First-principles data

tetragonal bismuth(III) oxychloride by RPBE (remark: it relaxed far from the starting structure) → volume 24.6 Å³/atom; vs measured: volume 18.49 Å³/atom (293 K, diffraction)
Sb2O3 (space group Fd-3m) by vdW-DF3-opt2 → calculated least direct gap 3.25 eV; vs measured: Sb2O3 (orthorhombic, Pccn): optical gap 3.3 eV
disilver chromate (space group Pnma) by revPBE (remark: it relaxed far from the starting structure) → lattice constant a 14.790 Å, lattice constant b 7.130 Å, lattice constant c 6.356 Å; vs measured: a = 10.063, b = 7.029, c = 5.54 Å (on the paper's own axes)
CsTbCdSe3 (space group Cmcm) by MS2 → volume 31.7 Å³/atom; vs measured: volume 31.23 Å³/atom (153 K, diffraction)
MnSiO3 (space group P21/c) by LDA → elastic constant C33 231 GPa, elastic constant C44 46.2 GPa, elastic constant C66 33.7 GPa
CeRhAs (space group Pnma) by r2SCAN+D3 → energy of formation -1.25 eV/atom
AgTe (space group Pnma) by revPBE+D3 → energy of formation 0.00 eV/atom
palladium monoselenide (space group P4_2/mbc) by BEEF-vdW → lattice constant a 11.904 Å, lattice constant c 7.161 Å; vs measured: a = 11.565, c = 6.998 Å (153 K, diffraction)
Ba2V4Te3O18 (space group C2/c) by HSE → calculated band gap 4.31 eV
szomolnokite (FeSO4·H2O) (space group C2/c) by r2SCAN+D3 (remark: D3 may have made this false) → lattice constant a 6.990 Å, lattice constant b 7.561 Å, lattice constant c 7.546 Å, cell angle β 116.31 degrees; vs measured: a = 7.04, b = 7.576, c = 7.745 Å (single crystal, 113 K, single-crystal XRD, on the paper's own axes)
Cs2W3O9(TeO3) (space group P6_3) by GGA-PBE → elastic constant C33 36.8 GPa, elastic constant C44 12.3 GPa, elastic constant C66 39.0 GPa
niobium(V) bromide (space group P-1) by HSEsol → calculated band gap 2.57 eV; vs measured: NbBr5 (phase not stated): band gap 2.0 eV
rock-salt LaSe (space group Fm-3m) by HSE → energy of formation -2.20 eV/atom; vs measured: formation enthalpy -398.5 kJ/mol (298 K)
rhombohedral dibismuth triselenide by r2SCAN0 → volume 29.8 Å³/atom; vs measured: volume 28.38 Å³/atom (diffraction)
K2CrO4 (space group Pnma) by PBE+D3 → energy of formation -2.08 eV/atom; vs measured: formation enthalpy -1403.7 kJ/mol, or -2.0783 eV/atom (298 K)
beta-manganous sulfide by r2SCAN+D3 (remark: with HSE06's ε∞) → highest phonon at Γ with LO-TO splitting 356 cm⁻¹, LO phonon at Γ 356 cm⁻¹
gamma-tritin tetranitride by optB86b-vdW → bulk modulus 167 GPa; vs measured: bulk modulus 158 GPa (powder, high-pressure X-ray diffraction in argon)
CeRu2Si2 (space group I4/mmm) by vdW-DF2 → volume 18.6 Å³/atom; vs measured: volume 17.15 Å³/atom (diffraction)
ThCr2Si2-type LaPd2As2 by B3LYP → lattice constant a 4.464 Å, lattice constant c 10.335 Å
perovskite potassium trifluoromagnesate (space group Pm-3m) by PBE+D3 → electronic permittivity 2.08; vs measured: electronic permittivity 1.85 (single crystal, infrared reflectivity at room temperature)
Co2MnGe (space group Fm-3m) by LDA → volume 10.9 Å³/atom
SrIn2As2 (space group P6_3/mmc) by HSEsol → calculated least direct gap 0.25 eV
zincblende boron monophosphide (space group F-43m) by RPBE → energy of formation -0.40 eV/atom; vs measured: formation enthalpy -29 kcal/mol (cubic, 295 K, from violet phosphorus)
beryllonite (NaBePO4) (space group P21/c) by r2SCAN0 → energy of formation -2.73 eV/atom